r2SCAN+rVV10 gives Na₂MgUTe₄ [P2/m] a theoretical energy gap including spin-orbit interaction of 0.00 eV. DFT (r2SCAN) gives LaPtAl₆ [P4/mmm] a theoretical energy gap including spin-orbit interaction of 0.00 eV. hybrid DFT (HSE06) gives GeSb₃Te₆ [P2₁/m] a theoretical energy gap including spin-orbit interaction of 0.00 eV. hybrid DFT (HSE06) predicts that SrSb₃Se₆ [P2₁/m] has a theoretical energy gap including spin-orbit interaction of 0.00 eV. hybrid DFT (HSE06) predicts that BaAgTe₂ [P4/nmm] has a theoretical energy gap including spin-orbit interaction of 0.00 eV. DFT (r2SCAN) gives Nd5Ir2 [C2/c] (remark: 4f levels left out) a theoretical energy gap including spin-orbit interaction of 0.00 eV. DFT (r2SCAN) predicts that La2NbPt3Si4 [P-4m2] has a theoretical energy gap including spin-orbit interaction of 0.00 eV. r2SCAN+rVV10 predicts that KAg₃Po₂ [C2/m] has a theoretical energy gap including spin-orbit interaction of 0.00 eV. DFT (r2SCAN) gives La₂Pt₃Zn [Fmmm] a theoretical energy gap including spin-orbit interaction of 0.00 eV. hybrid DFT (HSE06) gives magnesium bismuthide (Mg₃Bi₂) [R3̄c] a theoretical energy gap including spin-orbit interaction of 0.00 eV. In the lab, Mg3Bi2 (amorphous) shows an optical gap of 0.15 eV (film, possibly lowered by composition fluctuations, optical measurements). DFT (r2SCAN) gives PdIrO₄ [I4₁md] a theoretical energy gap including spin-orbit interaction of 0.00 eV. DFT (r2SCAN) predicts that La₂Pd₅Sn₃ [Ibam] has a theoretical energy gap including spin-orbit interaction of 0.00 eV. DFT (r2SCAN) predicts that Zr2Pt3Si4 [Cmce] has a theoretical energy gap including spin-orbit interaction of 0.00 eV. DFT (r2SCAN) gives LuOs₂ [P6₃/mmc] a theoretical energy gap including spin-orbit interaction of 0.00 eV. When it is measured, the band gap is 0 eV (a metal, no gap). DFT (r2SCAN) gives Sr₆Rh₂Pt [P3̄1m] a theoretical energy gap including spin-orbit interaction of 0.00 eV. DFT (r2SCAN) gives LuZrSb [I4/mmm] a theoretical energy gap including spin-orbit interaction of 0.00 eV. hybrid DFT (HSE06) predicts that telluronevskite (Bi₃TeSe₂) has a theoretical energy gap including spin-orbit interaction of 0.00 eV. DFT (r2SCAN) gives Mg₂Ag₅Sn₂ [Amm2] a theoretical energy gap including spin-orbit interaction of 0.00 eV. r2SCAN+U gives Bi₄MnFe₃O₁₂ [P1] a theoretical energy gap including spin-orbit interaction of 1.43 eV. DFT (r2SCAN) predicts that CoAuSn₄ [P4/mmm] has a theoretical energy gap including spin-orbit interaction of 0.00 eV. DFT (r2SCAN) gives Ca₂IrAuN [P4/mmm] a theoretical energy gap including spin-orbit interaction of 0.00 eV. hybrid DFT (HSE06) predicts that Nb₂WS₆ [C2/m] has a theoretical energy gap including spin-orbit interaction of 0.00 eV. hybrid DFT (HSE06) predicts that K4Y3ScS8 [R-3m] has a theoretical energy gap including spin-orbit interaction of 3.05 eV. hybrid DFT (HSE06) predicts that BiSbAs₂ [R3m] has a theoretical energy gap including spin-orbit interaction of 0.00 eV.